* Zn3AsTe2 (Imm2): r2SCAN+rVV10 K$_{0}$ 56 GPa
* AlVO$_{4}$ (aluminum vanadate) (P3$_{1}$21, trigonal): r2SCAN+U theoretical density 2.54 g/cc, formation energy with respect to competing phases 32 meV per atom
* PbO (lead(II) oxide) (P4/ncc, tetragonal): HSE06+D3 atomic volume 21 A^3/atom [observed: PbO (P4/nmm): volume = 19.64 Å³/atom (2 K, diffraction)]
* La$_{17}$ScZn$_{18}$Si$_{18}$ (P$\bar{6}$2m, hexagonal): r2SCAN (remark: the magnetic order is undecided) maximum magnetic moment on an individual atom 0.08 Bohr magnetons, volume magnetization μ$_{0M}$ 0.02 T, modulus of the electron spin polarization P(E$_{F}$) 7 %
* Rb$_{5}$AgPu$_{6}$Cl$_{36}$ (R3, rhombohedral): r2SCAN+U (remark: the magnetic order is undecided) maximum magnetic moment on an individual atom 3.31 Bohr magnetons, volume magnetization μ$_{0M}$ 0.04 T, energy gain of the FM state over the most stable alternative spin configuration -1 meV per magnetic atom
* Hf13Mo3N16 (R3m): r2SCAN shear modulus μ 162 GPa, Young modulus 407 GPa
* Mg$_{25}$Al$_{2}$O$_{28}$ (R$\bar{3}$m, rhombohedral): r2SCAN enthalpy of formation -3.0 eV/atom
* KMg$_{6}$AlGe$_{3}$O$_{13}$(OH)F (P1, triclinic): r2SCAN total magnetic moment per atom 0.0 μB/atom
* SrAl$_{4}$O$_{7}$ (strontium dialuminate) (C2/c, monoclinic): r2SCAN K$_{0}$ 113 GPa
* RbK2NaMg6Sn2O12 (C2/m): DD-RSH-CAM calculated electronic band gap from the dielectric-dependent range-separated hybrid DD-RSH-CAM 6.86 eV
* (10$\bar{1}$7) Zr$_{5}$Si$_{2}$C$_{2}$N$_{6}$ surface (R$\bar{3}$m, rhombohedral): r2SCAN surface formation energy 2.1 J/m2
* Ti$_{2}$PSe$_{2}$ (R$\bar{3}$m, rhombohedral): r2SCAN theoretical density 4.77 g/cc, formation energy with respect to competing phases 15 meV per atom, atomisation energy per atom 4.85 eV/atom, DOS at the Fermi level 0.40 per eV per atom